{"formula": "epsilon-FeSi", "case": "uniaxial strain ε = -4.5% along [111]", "xc": "vdW-DF2", "strain energy Es [meV per atom]": 26.69, "σ_uniaxial (tensile > 0) [GPa]": -16.26}
{"formula": "cubic Na2ReCl6", "sg": "Fm-3m, #225", "xc": "GGA-PBEsol", "E_form [eV per atom]": -1.12}
{"formula": "W3MoS8", "sg": "P-6m2", "case": "+0.75% shear strain between [1-100] and [0001]", "xc": "PBE+D3(BJ)", "remark": "doubtful", "average electron effective mass [m0]": 0.57}
{"formula": "monoclinic Sn3Ge3N8", "sg": "Pm, #6", "case": "(001) biaxial strain, ε = +1.5%", "xc": "PET-OMAD-S (machine-learned potential)", "cell volume per atom [Å3/atom]": 14.4}
{"formula": "rhombohedral WTi2V2C5", "sg": "R3m, #160", "xc": "PET-MAD-S 1.6 (machine-learned potential)", "cell volume per atom [Å3/atom]": 9.7}
{"formula": "zinc-blende AlP", "experiment": "density = 2.42 g/cm³, a = 5.451 Å (sphalerite, 298 K)", "xc": "r2SCAN meta-GGA", "density ρ [g cm⁻³]": 2.349, "mean nearest-neighbor separation [Å]": 2.370, "lattice constant a [Å]": 5.473, "average distance from the P site to its 4 nearest neighbors [Å]": 2.370}
{"formula": "GaAlNP", "sg": "Pmc21", "xc": "GGA-PBEsol", "bulk elastic modulus [GPa]": 122}
{"formula": "3R-WS2", "experiment": "WS2 (P63/mmc): formation enthalpy = -259.4 kJ/mol (thermochemical tables)", "xc": "rev-vdW-DF2", "E_form [eV per atom]": -0.97}
{"formula": "HfFeCoNi", "sg": "P4mm", "xc": "GGA-PBEsol", "density of states within about 0.2 eV of the Fermi energy [states/eV per atom]": 0.960, "avg. Fermi velocity vF [10⁵ m/s]": 2.229, "spin polarization near EF [%]": -65.27, "maximum site-projected spin moment [Bohr magnetons]": 2.557, "Drude plasma energy ħω_p averaged over directions [eV]": 3.998, "in-plane Drude plasma frequency [eV]": 4.133}
{"formula": "La2RuAlO6", "sg": "I4/m", "case": "-0.75% biaxial strain in the (001) plane", "xc": "GGA-PBE", "density of states within about 0.2 eV of the Fermi energy [states/eV per atom]": 0.427, "spin polarization near EF [%]": -89.06, "maximum site-projected spin moment [Bohr magnetons]": 0.750}
{"formula": "orthorhombic Ta3Nb3Zn4", "sg": "Amm2, #38", "xc": "r2SCAN meta-GGA", "remark": "doubtful", "density ρ [g cm⁻³]": 10.96, "mean nearest-neighbor separation [Å]": 2.537, "unit cell dimension b [Å]": 9.750}
{"formula": "Hf2TiSe6", "case": "sheet, uniaxial Δa/a0 = +2%, with a the shortest lattice vector", "xc": "GGA-PBEsol", "calculated bandgap energy [eV]": 0.00}
{"formula": "La2GeBr2", "case": "sheet, under an in-plane biaxial strain of +2.4%", "xc": "TPSS", "calculated bandgap energy [eV]": 0.57}
{"formula": "half-Heusler ZrPtGe", "case": "fixed TiPtGe cell", "xc": "B3LYP", "calculated bandgap energy [eV]": 2.42}
{"formula": "rhombohedral LiSbO3", "sg": "R-3, #148", "case": "fixed LiBiO3 cell", "xc": "r2SCAN meta-GGA", "lowest Γ-point phonon frequency excluding acoustic modes (imaginary reported as negative) [cm-1]": 138.1, "orientationally averaged electronic relative permittivity εr,∞": 3.468, "polarization-averaged long-wavelength refractive index": 1.862, "double refraction (ne − no)": -0.249}
{"formula": "orthorhombic YAlO3", "sg": "Imma, #74", "xc": "GW (G0W0 from PBE)", "calculated lowest direct bandgap [eV]": 6.370}